BiGe2Hg2P3 (C2, monoclinic); PET-MAD-S 1.6 (machine-learned potential) (remark: without LO-TO splitting); highest optical phonon frequency at Γ: 342 cm^-1
Mo2Nb3Ru (P4/mmm, tetragonal); PET-OMAD-S (machine-learned potential) (remark: without LO-TO splitting); highest optical phonon frequency at Γ: 258 cm^-1
IrSbTe (P213, cubic); r2SCAN (remark: without LO-TO splitting); highest optical phonon frequency at Γ: 208 cm^-1
AlPtY (P-62m, hexagonal); PET-OMAD-S (machine-learned potential) (remark: without LO-TO splitting); highest optical phonon frequency at Γ: 290 cm^-1
CsNaO4Os (I-4, tetragonal); MACE-MPA-0 (machine-learned potential) (remark: without LO-TO splitting); highest optical phonon frequency at Γ: 858 cm^-1
CV2 (R-3m, rhombohedral); GAM (remark: without LO-TO splitting); highest optical phonon frequency at Γ: 688 cm^-1
cubic Pt3Zr, +1.5% equibiaxial strain in (001), other strain components zero; LDA (remark: without LO-TO splitting); highest optical phonon frequency at Γ: 175 cm^-1
NiRu5 (P-6m2, hexagonal), under 10 GPa pressure; PET-OMat-S (machine-learned potential) (remark: without LO-TO splitting); highest optical phonon frequency at Γ: 287 cm^-1
1T-S2Ti, -1% axial strain in the [11-20] direction; LDA (remark: without LO-TO splitting); highest optical phonon frequency at Γ: 395 cm^-1
HfNTa2 (P4/nmm, tetragonal), under 4 GPa pressure; PBEsol (remark: without LO-TO splitting); highest optical phonon frequency at Γ: 591 cm^-1
F6LiRbTi (P312, trigonal); r2SCAN (remark: without LO-TO splitting); highest optical phonon frequency at Γ: 613 cm^-1
HfMg5 (Cmmm, orthorhombic); r2SCAN (remark: without LO-TO splitting); highest optical phonon frequency at Γ: 266 cm^-1
HfS4Se2Sn2 (P-3m1, trigonal); PET-OMat-S+D3(BJ) (machine-learned potential) (remark: without LO-TO splitting); highest optical phonon frequency at Γ: 334 cm^-1
Ga4InP5 (R3m, rhombohedral), +2% axial strain in the [0001] direction; PBEsol (remark: without LO-TO splitting); highest optical phonon frequency at Γ: 372 cm^-1
CaCuLa (Cmcm, orthorhombic); MACE-MPA-0 (machine-learned potential) (remark: without LO-TO splitting); highest optical phonon frequency at Γ: 143 cm^-1
GeSb2Te4 (R3m, rhombohedral); vdW-DF3-opt2 (remark: without LO-TO splitting); highest optical phonon frequency at Γ: 177 cm^-1; vs experimental value: GeSb2Te4 (alloy, R-3m): highest zone-centre phonon = 172.5 cm⁻¹ (film, Raman scattering at 633 nm)
TiAg (Pmma), +2.4% biaxial strain in the (010) plane, other dimensions held; HSE06 (remark: without LO-TO splitting); highest optical phonon frequency at Γ: 194 cm^-1
beta-Sn (I41/amd), -2% biaxial strain in the (110) plane; r2SCAN (remark: without LO-TO splitting); highest optical phonon frequency at Γ: 131 cm^-1; vs experimental value: unstrained Sn (beta-Sn, body-centred tetragonal, I41/amd): highest zone-centre phonon = 125.1 cm⁻¹ (300 K, Raman scattering)
Cu2S4SnZn (I-42m, tetragonal), +2.25% axial strain in the [100] direction; PET-OMat-S (machine-learned potential) (remark: without LO-TO splitting); highest optical phonon frequency at Γ: 324 cm^-1; vs experimental value: unstrained Cu2S4SnZn (I-4): highest zone-centre phonon = 352 cm⁻¹ (single crystal, polarised Raman scattering)
CsKBr2 (R-3m); PET-MAD-S 1.6 (machine-learned potential) (remark: without LO-TO splitting); highest optical phonon frequency at Γ: 122 cm^-1
S3Zr (P21/m, monoclinic), +1.5% axial strain in the [010] direction; HSE06+D3(BJ) (remark: without LO-TO splitting); highest optical phonon frequency at Γ: 556 cm^-1; vs experimental value: unstrained S3Zr (ZrSe3 type, P21/m): highest zone-centre phonon = 530 cm⁻¹ (Ag mode, S-S pair stretch, Raman)
rutile GeO2 (P42/mnm), +1.8% shear strain between [001] and [100]; rigid-ion Morse (force field) (remark: without LO-TO splitting); highest optical phonon frequency at Γ: 975 cm^-1; vs experimental value: unstrained GeO2 (rutile, P42/mnm): highest zone-centre phonon = 870 cm⁻¹ (single crystal, B2g, Raman)
MgRh3Ti2 (P4/mmm, tetragonal); PET-OMat-S (machine-learned potential) (remark: without LO-TO splitting); highest optical phonon frequency at Γ: 314 cm^-1
GaInPd2 (Fm-3m, cubic); SevenNet-0 (machine-learned potential) (remark: without LO-TO splitting); highest optical phonon frequency at Γ: 136 cm^-1
GaMn (P213, cubic); HSEsol (remark: without LO-TO splitting); highest optical phonon frequency at Γ: 216 cm^-1
AlAs5GaIn3 (Cm, monoclinic); r2SCAN (remark: without LO-TO splitting); highest optical phonon frequency at Γ: 344 cm^-1
IrScYZn (F-43m, cubic); PBEsol (remark: without LO-TO splitting); highest optical phonon frequency at Γ: 215 cm^-1
zinc-blende TeZn, [001]–[110] shear strain: +6.75%; PBEsol (remark: without LO-TO splitting); highest optical phonon frequency at Γ: 186 cm^-1; vs experimental value: unstrained TeZn (zinc blende, F-43m): highest zone-centre phonon = 177 cm⁻¹ (single crystal, 300 K, off-resonance Raman)
In2SeTe (Cm, monoclinic), +3% axial strain in the [010] direction; MACE-MPA-0+D3(BJ) (machine-learned potential) (remark: doubtful: it relaxed to a cell whose proportions differ from the given one's by over 8%; without LO-TO splitting); highest optical phonon frequency at Γ: 187 cm^-1
Ba2MgAl2As4 (C2/m); PBEsol (remark: without LO-TO splitting); highest optical phonon frequency at Γ: 379 cm^-1
MgP2 (I4122); LDA (remark: without LO-TO splitting); highest optical phonon frequency at Γ: 429 cm^-1
Ga2NSb (Pmc21, orthorhombic), uniaxial ε_[100] = +2.4%, ε⊥ = 0; PBEsol (remark: without LO-TO splitting); highest optical phonon frequency at Γ: 552 cm^-1